DFT results

According to DFT-r2SCAN, Ga3Sb2 (R-3m) has a V/N of 23 Å³/atom.

According to MACE-MPA-0 (machine-learned potential), FeCo6Ga3 (P21/m) (+3% uniaxial strain along [100]) has a V/N of 12 Å³/atom.

At the DFT-r2SCAN level, MnIn2S2Se2 (C2) (spins parallel) shows a V/N of 27 Å³/atom.

According to DFT-r2SCAN, OsSn2 (I4/mcm) has a V/N of 20 Å³/atom.

According to r2SCAN+D3(BJ), cyclododecasulfur (sulphur) (at 6 GPa) has a V/N of 20 Å³/atom. In the lab, S (Pnnm) at ambient pressure shows a volume of 26.05 Å³/atom (diffraction).

According to EAM (force field), Cu2Al5 (R-3m) (-1.6% biaxial strain in the (0001) plane) has a V/N of 15 Å³/atom.

At the DFT-PBEsol level, zinc silicon arsenide (ZnSiAs2) (Pna21) shows a V/N of 21 Å³/atom.

At the CHGNet 0.3.0 (machine-learned potential) level, Ba3FeSb2O6 (P-3m1) shows a V/N of 19 Å³/atom.

At the GAM level, Sc3Ti3Rh4In6 (Amm2) shows a V/N of 19 Å³/atom.

According to DFT (LDA), C4N5S3 (P-1) (at 1.5 GPa) has a V/N of 11 Å³/atom. In the lab, C4N5S3 (P-1) at ambient pressure shows a volume of 14.26 Å³/atom (293 K, diffraction).

At the DFT-PBEsol level, CoCu4Sn7 (Cmm2) shows a V/N of 19 Å³/atom.

According to SevenNet-l3i5 (machine-learned potential), Ca4GeTe2S3 (C2) has a V/N of 27 Å³/atom.

According to DFT-HSE06, Ta3Co2Cu (P4/mmm) has a V/N of 14 Å³/atom.

At the PET-OMat-S+D3(BJ) (machine-learned potential) level, wurtzite cadmium(II) oxide shows a V/N of 17 Å³/atom. In experiments on CdO (Fm-3m), the volume is 12.94 Å³/atom (diffraction).

At the SevenNet-0 (machine-learned potential) level, GdNi4Ga2Al (R-3m) shows a V/N of 15 Å³/atom.

At the SCAN+rVV10 level, LuB12 (Fm-3m) shows a V/N of 8 Å³/atom.